At the PBEsol level, Ag2In3 (space group P-3m1) shows a formation energy per atom of 0.0 eV/atom. Experiment gives unstrained SnO2 (P42/mnm) a volume of 11.92 Å³/atom (diffraction). According to r²SCAN, rutile tin(IV) oxide (space group P4_2/mnm) (-0.8% biaxial strain in the (001) plane) has a volume of 12 Å^3/atom. As measured, AgInTe2 (I-42d) has a bulk modulus of 29.6 GPa (chalcopyrite). According to PBEsol, AgInTe2 (space group I-42d) has a bulk modulus B of 45 GPa. Experimentally, CuAlO2 (R-3m) at ambient pressure has a static permittivity of 5.5 (single crystal, along c, polarized infrared reflectance). According to PBEsol, delafossite copper aluminum dioxide (space group R-3m) (at 12 GPa) has an εs of 10. As measured, unstrained LiAl (NaTl type, Fd-3m) has a resistivity of 10 μΩ cm (approximate value). According to r²SCAN, β-LiAl (space group Fd-3m) (+1.5% uniaxial strain along [111]) has a ρ(300 K) of 37 μΩ cm. According to PBEsol+D3(BJ), hcp Zn (space group P63/mmc) (+2.4% biaxial strain in the (0001) plane) has a strain-induced change in total energy of 6.954 meV/atom and an average in-plane normal stress (+ tensile, − compressive) of 3.001 GPa. At the r²SCAN level, BiNa (space group P4/mmm) (remark: doubtful: the k-mesh, or the interpolation on it, may be too coarse) shows a density of states N(E) averaged over approximately EF ± 0.2 eV of 0.358 states/eV per atom. According to LDA, NTiZr2 (space group P6_3/mmc) (on the lattice of Zr2InN) has a computed electronic band gap of 0.0 eV. At the r²SCAN level, Ba2CaN2 (space group I4/mmm) shows a volume of 26 Å^3/atom. According to PET-OMat-S (machine-learned potential), simple cubic elemental bismuth has an energy per atom referenced to the R-3m structure of 53.10 meV/atom. Experimentally, ZrAl3 (I4/mmm) has a volume of 17.26 Å³/atom (diffraction). At the LDA level, L12 ZrAl3 (space group Pm-3m) shows a volume of 16 Å^3/atom. In the lab, CuAlS2 (I-42d) shows a volume of 18.57 Å³/atom (diffraction). According to PBEsol, chalcopyrite copper aluminium disulphide has a volume of 18 Å^3/atom.